First-principles data

PBE predicts that hexagonal LiPd in P6̄m2 has an electronic density of states near the Fermi level (within about 0.2 eV) of 0.321 states/eV per atom and a mean Fermi velocity ⟨v_F⟩ of 7.498 10⁵ m/s. r2SCAN predicts that a neutral C interstitial in AgCrTe2 in R3m (28-atom cell) has a total spin moment per cell of 19 Bohr magnetons and a largest single-site spin moment (m_max) of 3.206 Bohr magnetons. r2SCAN+rVV10 predicts that orthorhombic Hf₃Nb₂C₂N₃ in Imm2 has an electronic density of states near the Fermi level (within about 0.4 eV) of 0.363 states/eV per atom. PBEsol gives a (110) slab of BC8 germanium (7.4 Å film, hydrogen-capped) an ionization potential (IP) of 4.45 eV. HSE06@PBE predicts that orthorhombic Cd₂SSe in Pmn2₁ has a calculated direct band gap of 1.754 eV. LDA predicts that a (100) slab of tetragonal ThPt₂Si₂ in P4/nmm (6.4 Å film) (remark: doubtful) has an electronic density of states near the Fermi level (within about 0.2 eV) of 0.608 states/eV per atom. r2SCAN gives a (001) slab of elemental silicon (Si) (16.3 Å film, hydrogen-capped) an electron affinity χ of 3.90 eV. HSE06 gives the (100) surface of SiC in C2/m (10.0 Å film) an ionization potential (IP) of 4.65 eV. In experiments on SiC (phase not stated), the ionisation energy is 6.46 eV (p-type; sum of electron affinity and band gap). PBEsol predicts that the (0001) surface of Fe3Sn in P63/mmc (8.5 Å film) has an avg. NN distance r_NN of 2.508 Å, a geometric slab thickness excluding atomic radii of 6.983 Å and a separation of the closest pair of atoms of 2.446 Å. PBEsol predicts that a (100) slab of orthorhombic TiNbO₄ in Cmmm (6.6 Å film) has a workfunction of 4.71 eV. MACE-MPA-0 (machine-learned potential) predicts that tetragonal SnGe₃ in P4̄m2 has a mixing enthalpy (reference states: Ge and Sn, both in space group Fd3̄m) of 40.24 meV atom⁻¹. r2SCAN+rVV10 predicts that a (112̄0) slab of rhombohedral NbVCO in R3m (9.1 Å film) has an electronic density of states near the Fermi level (within about 0.2 eV) of 0.580 states/eV per atom. PBE predicts that a neutral Nb vacancy in NbAs2 in I4/mmm (27-atom cell, Nb-rich) (remark: doubtful: it includes the strain energy of another functional's geometry) has an energy of formation of 2.02 eV. PBE+D3(BJ) predicts that a two-dimensional crystal of trigonal WSSe in P3̄m1 (4 layers) has an electron affinity χ of 3.59 eV. SCAN predicts that a (110) slab of cubic boron monophosphide (8.0 Å film) has an ionization potential (IP) of 5.95 eV. PBEsol gives a (111)-oriented slab of PdAu₃ (about 9 Å thick, with Fe for the outermost Au) a total magnetic moment per atom of 1.19 Bohr magnetons per atom. B3LYP gives orthorhombic Al₄P₃Sb in Amm2 a calculated electronic band gap of 1.72 eV. PBE predicts that a (001) slab of FeB-type titanium monoboride (9.1 Å film) has an electronic density of states near the Fermi level (within about 0.2 eV) of 0.721 states/eV per atom. r2SCAN predicts that a (100) slab of orthorhombic RhCo in Pmmn (7.8 Å film) has an electronic density of states near the Fermi level (within about 0.2 eV) of 0.860 states/eV per atom, a near-E_F spin polarization of -37.47 % and a largest single-site spin moment (m_max) of 2.187 Bohr magnetons. LDA gives rhombohedral sodium metatantalate (NaTaO₃) in R3̄ (remark: doubtful: it includes the strain energy of another functional's geometry) an E_form of -2.93 eV per atom. Measurements on NaTaO3 (orthorhombic perovskite, Pnma) find a formation enthalpy of -1378 kJ/mol, or -2.856 eV/atom (powder, 298 K, oxide melt solution calorimetry with thermochemical cycle). HSE06 gives orthorhombic dilithium cuprate (Li₂CuO₂) in Immm (remark: doubtful) a calculated largest gap near E_F of 2.897 eV. optB88-vdW gives the (010) surface of NiCu5 in Cmmm (5.3 Å film) (remark: doubtful: it includes the strain energy of another functional's geometry) a surface energy σ of 1.89 J/m2. PBE gives a (010) slab of orthorhombic Hf₃WO₈ in Cmmm (3.5 Å film) a workfunction of 4.97 eV. PBE gives a (110) slab of orthorhombic IrCo₂Ni in Pmmm (8.4 Å film) (remark: not the ground state) an avg. NN distance r_NN of 2.493 Å, a geometric slab thickness excluding atomic radii of 6.338 Å and a separation of the closest pair of atoms of 2.460 Å. PBEsol gives a (0001) slab of α-dititanium trioxide (6.9 Å film) a surface energy σ of 1.84 J/m2. PBEsol gives LaO in Fm-3m an electronic density of states near the Fermi level (within about 0.2 eV) of 0.491 states/eV per atom and a mean Fermi velocity ⟨v_F⟩ of 7.114 10⁵ m/s. WC predicts that a (001) slab of γ-lithium aluminium oxide (7.9 Å film) has a calculated direct band gap of 3.733 eV. HSE06@PBE gives t-zirconium(IV) oxide a calculated electronic band gap of 6.10 eV. Measurements on it find a band gap of 5.8 eV (tetragonal). revPBE+D3(BJ) gives rhombohedral AuGaS₂ in R3m (remark: doubtful) a mean Fermi velocity ⟨v_F⟩ of 3.260 10⁵ m/s. WC gives KLiTe in P4/nmm (under +1.5% of biaxial strain in the (001) plane) a calculated largest gap near E_F of 2.486 eV and a calculated highest occupied to lowest unoccupied eigenvalue gap of 2.486 eV. PBEsol gives a (001) slab of thenardite (disodium sulfate) in Fddd (15.4 Å film) an avg. NN distance r_NN of 1.729 Å, a geometric slab thickness excluding atomic radii of 14.04 Å and a separation of the closest pair of atoms of 1.484 Å. LAK gives a two-dimensional crystal of Sn₂Ge₂SeS₇ (remark: doubtful) an electron affinity χ of 5.43 eV.